Simulation summary

monoclinic niobium zirconium carbide Nb₃ZrC₂ (Cm, #8); GGA-PBEsol; DOS within ~0.2 eV of EF: 0.686 states/eV per atom
trigonal copper gallium sulfide CuGaS₂ (P3m1, #156), biaxial ε∥ = -4.5%, (0001) plane; SCAN (remark: doubtful); DOS within ~0.2 eV of EF: 0.054 states/eV per atom
tetragonal Ba₂SbI (P4/mmm, #123), biaxial ε∥ = +2.4%, (001) plane; r²SCAN (remark: doubtful); DOS within ~0.2 eV of EF: 0.075 states/eV per atom
orthorhombic hafnium silicide HfSi (Cmmm, #65); GGA-PBE; DOS within ~0.2 eV of EF: 0.473 states/eV per atom
ZnGeN2 (Ima2), at 15 GPa; vdW-DF-cx; DOS within ~0.2 eV of EF: 0.074 states/eV per atom
orthorhombic gold manganese titanium oxide AuMn₂TiO₄ (Pmmm, #47); LDA (VWN); DOS within ~0.2 eV of EF: 0.229 states/eV per atom; spin polarization around the Fermi energy: -61.38 %; largest local magnetic moment (spin contribution): 4.153 μ_B
orthorhombic zirconium silicide ZrSi (Cmmm, #65); GGA-PBE; DOS within ~0.2 eV of EF: 0.449 states/eV per atom; mean magnitude of the group velocity on the Fermi surface: 4.920 10⁵ m/s
Ru3Pt (Pm-3m), on the lattice of Fe3Pt; LDA (VWN); DOS within ~0.2 eV of EF: 0.840 states/eV per atom; mean magnitude of the group velocity on the Fermi surface: 6.858 10⁵ m/s
V2SSe2 (P-3m1); PBE+D3(BJ); DOS within ~0.2 eV of EF: 0.662 states/eV per atom; spin polarization around the Fermi energy: 97.14 %; largest local magnetic moment (spin contribution): 1.897 μ_B
orthorhombic Ta₂Nb₂AsP₃ (Pmm2, #25), uniaxial ε_[100] = +2.4%, ε⊥ = 0; GGA-PBEsol (remark: doubtful: the k-mesh, or the interpolation on it, may be too coarse); DOS within ~0.2 eV of EF: 0.122 states/eV per atom
tetragonal potassium cobalt selenide KCo₂Se₂ (I4/mmm, #139), pressurized to 1.5 GPa; GGA-PBEsol; DOS within ~0.2 eV of EF: 0.782 states/eV per atom; spin polarization around the Fermi energy: 33.55 %; largest local magnetic moment (spin contribution): 0.889 μ_B [lab value: KCo2Se2 (I4/mmm) at ambient pressure: ordered moment 0.6 μB (for Co, powder neutron diffraction)]
trigonal VSnS₃Se (P3m1, #156); r2SCAN+rVV10; DOS within ~0.2 eV of EF: 0.247 states/eV per atom; spin polarization around the Fermi energy: 87.05 %; largest local magnetic moment (spin contribution): 1.336 μ_B